Simulation summary

With AM05, we obtain for SiSn in R3m a mean electron effective mass of 0.12 electron masses.
With vdW-DF-C09, we obtain for LiBiPb₂O₆ in R3 (-1.5% biaxial strain parallel to (0001)) an energy relative to the unstrained cell of 3.478 meV/atom and a mean in-plane stress, positive in tension of -2.629 GPa.
Calculations on Ag2Cu3InSn2 in Pm (+1% biaxial strain in the (100) plane) with PBE yield a volume of 19 Å³ per atom.
With PBEsol, we obtain for Sr2RuSnO6 in I4/m (remark: doubtful: it includes the strain energy of another functional's geometry) a formation energy of -2.1 eV per atom.
With PBE, we obtain for Sr₂MgReO₆ in Fm3̄m (pressure: 5 GPa) a lattice constant a of 7.880 Å, a density of 6.539 g/cm³, a mean distance to the nearest neighbour of 2.105 Å, a shortest distance from Re to its first shell of neighbours of 1.923 Å, a longest distance from Re to its first shell of neighbours of 1.923 Å and a change in volume of -3.433 %.
Calculations on PtIr₃Ge₄ in Pm with PBEsol yield a mean distance from the Ir site to its 10 nearest neighbours of 2.705 Å.
With PET-OMAD-S (machine-learned potential), we obtain for Ge₂In₂STe₄ in Cm (remark: without LO-TO splitting) a highest zone-center phonon frequency of 247 cm⁻¹.
With PBEsol, we obtain for LaLuO3 in P3m1 an elastic constant C33 of 156.2 GPa, an elastic constant C44 of 71.02 GPa, a Poisson's ratio (Hill average) of 0.390, a longitudinal speed of sound in a polycrystal of 4.609 km/s, a transverse speed of sound in a polycrystal of 1.957 km/s and an elastic Debye temperature of 271.4 K.
With PBEsol, we obtain for 24R-silicon carbide (+0.5% biaxial strain parallel to (0001)) a lattice constant a of 3.096 Å, a lattice constant c of 60.38 Å, a density of 3.187 g/cm³, a mean distance to the nearest neighbour of 1.891 Å, a shortest distance from Si to its first shell of neighbours of 1.890 Å and a longest distance from Si to its first shell of neighbours of 1.895 Å. When unstrained SiC (27R, R3m) is measured, a = 3.08, c = 68 Å. When unstrained SiC (α (6H), P63mc) is measured, the density is 3.2 g/cm³.
Calculations on Ga₄TeSe₂S in P3m1 with PBE+D3(BJ) yield a hole mass (harmonic mean over directions) of 0.271 m_e, a shear modulus (Hill average) of 18.76 GPa, a Young's modulus (Hill average) of 46.68 GPa, an elastic constant C11 of 88.62 GPa and an elastic constant C12 of 22.21 GPa.
With vdW-DF-C09, we obtain for K₂CaTiO₄ in Pmm2 a calculated smallest direct gap of 0.724 eV.
Calculations on Zr₂PbSi₃ in C2/m with PBE yield a mean distance from the Pb site to its 8 nearest neighbours of 2.980 Å.
Calculations on CdI2-type hafnium diselenide (-1.5% biaxial strain parallel to (0001)) with rev-vdW-DF2 (remark: doubtful: the gap is so narrow that the bands may be inverted) yield a hole mass (harmonic mean over directions) of 0.245 m_e.
With PBE, we obtain for Hf₃CN₂ in Immm (constrained to the Nb₃CN₂ lattice) a mean distance to the nearest neighbour of 2.213 Å and a mean distance from the Hf site to its 6 nearest neighbours of 2.223 Å.
Calculations on CuBS₂ in I4̄2d (-1.2% biaxial strain parallel to (001)) with PET-OMAD-S (machine-learned potential) yield a volume of 14 Å³ per atom.
With rigid-ion Morse (force field), we obtain for SrCaTi2O6 in Cmcm (-1% biaxial strain in the (001) plane) a volume of 12 Å³ per atom.
Calculations on a two-dimensional structure of tantalum diselenide (constrained to the MoSe₂ lattice) with rev-vdW-DF2 yield a density of states within about 0.2 eV of the Fermi level of 0.902 states/eV per atom.
Calculations on Ca₃Ti₂SnO₉ in P4/mmm with PBEsol yield a formation energy of -2.8 eV per atom.
Calculations on Ti3CN2 in Immm (+1.2% biaxial strain in the (010) plane) with PBEsol yield a calculated band gap of 0.0 eV.
Calculations on VPt₃Se₈ in P3̄m1 with LAK yield a net magnetic moment of 0.1 μB per atom.
With HSE06@PBE, we obtain for Cd₃Mg₃S₅Se in Cm a calculated band gap of 2.9 eV.
With BLYP, we obtain for K₂BrI in P4/mmm a hole mass (harmonic mean over directions) of 1.291 m_e, a shear modulus (Hill average) of 6.32 GPa, a Young's modulus (Hill average) of 16.09 GPa, an elastic constant C11 of 19.81 GPa and an elastic constant C12 of 10.46 GPa.
Calculations on ZnPtO₃ in Cmcm with r2SCAN yield a mean electron effective mass of 0.95 electron masses.
With SevenNet-l3i5 (machine-learned potential), we obtain for GaAlAs₂ in Pmn2₁ a volume of 24 Å³ per atom.
With vdW-DF-C09, we obtain for Ga₃AlB₂N₆ in P3m1 a density of states within about 0.4 eV of the Fermi level of 0.059 states/eV per atom.
With PBEsol, we obtain for lead titanate in P4mm (+3.6% biaxial strain parallel to (001)) an energy relative to the unstrained cell of 18.47 meV/atom and a mean in-plane stress, positive in tension of 7.192 GPa.
With PET-OMat-S (machine-learned potential), we obtain for LaTeCl in P4/nmm (-3.6% uniaxial strain along [110], other dimensions held) an energy relative to the unstrained cell of 13.09 meV/atom and a uniaxial stress, positive in tension of -4.299 GPa.
Calculations on titanium dioxide in P3₁21 with SevenNet-0 (machine-learned potential) yield a volume of 20 Å³ per atom. In the lab, TiO2 (P42/mnm) shows a volume of 10.41 Å³/atom (diffraction).
Calculations on TaWC₂ in R3̄m (-4.5% biaxial strain parallel to (101̄0)) with PBEsol yield a volume of 10 Å³ per atom.
With MACE-MPA-0 (machine-learned potential), we obtain for Hf₂ZrC₂N in P3̄m1 an elastic constant C44 of 186.5 GPa, a Poisson's ratio (Hill average) of 0.215, a longitudinal speed of sound in a polycrystal of 6.877 km/s, a transverse speed of sound in a polycrystal of 4.142 km/s and an elastic Debye temperature of 588.2 K.
Calculations on PVSe₄ in P6̄m2 with LDA yield a net magnetic moment of 0.0 μB per atom.
Calculations on Sc₂In₃AlN₆ in Amm2 (uniaxial strain ε = -3% along [010]) with PBEsol yield a volume of 11 Å³ per atom.